Computed values

Calculations on ScAgGa (space group P-6m2) (+1.5% uniaxial strain along [1-100]) with HISS (remark: without LO-TO splitting) yield a top optical phonon of 215 cm⁻¹.
When LiI (Fm-3m) is measured, the highest zone-centre phonon is 144 cm⁻¹ (film, far-infrared transmission). Calculations on lithium iodide (space group P-3m1) (+0.5% uniaxial strain along [1-100]) with r2SCAN+D3(BJ) (remark: without LO-TO splitting) yield a top optical phonon of 296 cm⁻¹.
With PBEsol, we obtain for alpha-manganese(II) selenide (remark: not the ground state; without LO-TO splitting) a top optical phonon of 190 cm⁻¹.
Calculations on Cd2Zn5STe6 (space group R3m) with PBEsol (remark: without LO-TO splitting) yield a top optical phonon of 304 cm⁻¹.
Calculations on MgSc2Ta (space group Cmmm) with PBEsol (remark: without LO-TO splitting) yield a top optical phonon of 219 cm⁻¹.
With r²SCAN, we obtain for LiFeZr2O6 (space group R3) (remark: without LO-TO splitting) a top optical phonon of 699 cm⁻¹.
With r²SCAN, we obtain for Zr4AuCu (space group I422) (remark: without LO-TO splitting) a top optical phonon of 234 cm⁻¹.
Calculations on AgZnIn (space group F-43m) with r²SCAN (remark: without LO-TO splitting) yield a top optical phonon of 151 cm⁻¹.
Measurements on CaCuO2 (infinite-layer, P4/mmm) find a highest zone-centre phonon of 573 cm⁻¹ (film, 300 K, infrared reflectivity). Calculations on infinite-layer CaCuO2 with r²SCAN (remark: without LO-TO splitting) yield a top optical phonon of 600 cm⁻¹.
With r²SCAN, we obtain for ordered Mg0.5Hg0.5Se (space group Pmn21) (remark: without LO-TO splitting) a top optical phonon of 259 cm⁻¹.
With Stillinger-Weber (force field), we obtain for CdHgZn5Te7 (space group R3m) (remark: without LO-TO splitting) a top optical phonon of 273 cm⁻¹.
With PBEsol, we obtain for bismuth tantalate (space group Cmc21) (remark: without LO-TO splitting) a top optical phonon of 892 cm⁻¹.
With PET-OMAD-S (machine-learned potential), we obtain for ZnSnAsSb (space group I212121) (remark: without LO-TO splitting) a top optical phonon of 222 cm⁻¹.
With PBEsol, we obtain for VAs2 (space group P6422) (remark: without LO-TO splitting) a top optical phonon of 217 cm⁻¹.
With r²SCAN, we obtain for ordered Mg0.25Zn0.75Se0.5S0.25Te0.25 (space group Cm) (remark: without LO-TO splitting) a top optical phonon of 332 cm⁻¹.
Calculations on LiSn2Cl5 (space group P1) with HSE06 (remark: without LO-TO splitting) yield a top optical phonon of 264 cm⁻¹.